Computed values

rock salt manganous oxide was studied in r²SCANh, where its cell parameter a equals 4.415 Å. Experiment gives MnO (Fm-3m) a = 4.43 Å (NaCl type, 298 K, neutron diffraction).
Within r²SCAN, alpha-trilithium nitride is found to have a cohesive energy (Ec) of 2.83 eV atom⁻¹.
wurtzite InN in P63mc was studied in BLYP, where its bulk elastic modulus equals 107 GPa. Experimentally, it has a bulk modulus of 125.5 GPa (wurtzite, fitted with unusually high pressure derivative 12.7, angle-dispersive X-ray diffraction).
Within HSEsol, orthorhombic YGa in Cmcm, no. 63 is found to have a cell parameter a of 4.306 Å, a b of 10.764 Å and a c lattice constant of 4.043 Å. When it is measured, a = 4.302, b = 10.86, c = 4.073 Å (diffraction, on the paper's own axes).